Calculated properties

With PBEsol, we obtain for monoclinic MoV₃O₈ (space group C2/m) a magnetic moment of 0.32 μ_B/atom.

Calculations on orthorhombic IrCo₃ (space group Pmm2) with r2SCAN yield a magnetic moment of 1.53 μ_B/atom.

Calculations on cubic perovskite BaRuO₃ (+1% [111] uniaxial strain) with PBEsol (remark: doubtful) yield a magnetic moment of 0.23 μ_B/atom. Experimentally, unstrained BaRuO3 (3C cubic perovskite, Pm-3m) has a saturation moment per atom of 0.16 μB.

Calculations on a sheet of CoCl2 (+1% uniaxial strain in its plane, at right angles to a shortest lattice vector) with r2SCAN yield a magnetic moment of 1.00 μ_B/atom.

Calculations on orthorhombic MnCoB₂ (space group Pmn2₁) (+1% [100] uniaxial strain) with LDA yield a magnetic moment of 0.44 μ_B/atom. Measurements on unstrained Co0.5Mn0.5B (alloy, Pnma) find a saturation moment per atom of 0.4245 μB (VSM).

Calculations on orthorhombic Li₅FeF₈ (space group Cmmm) with r2SCAN yield a magnetic moment of 0.36 μ_B/atom.

With optB88-vdW, we obtain for MnNiSe2 (space group R-3m) (remark: doubtful) a magnetic moment of 0.76 μ_B/atom.

With PBE+U, we obtain for orthorhombic MgAu₂CrF₇ (space group Imma) a magnetic moment of 0.27 μ_B/atom.

Calculations on Hf6Mn8Fe8Si7 (space group R3m) with PBE yield a magnetic moment of 0.32 μ_B/atom.

With LDA, we obtain for cubic Fe₄C (space group Pm3̄m) (spins antiparallel between neighbouring (111) planes) (remark: doubtful) a magnetic moment of 0.00 μ_B/atom.

With LDA, we obtain for trigonal MnTaP₂ (space group P3̄m1) a magnetic moment of 0.44 μ_B/atom.

With LDA, we obtain for monoclinic CoPt₇Ni₆ (space group C2/m) (+0.5% [001] uniaxial strain) a magnetic moment of 0.47 μ_B/atom.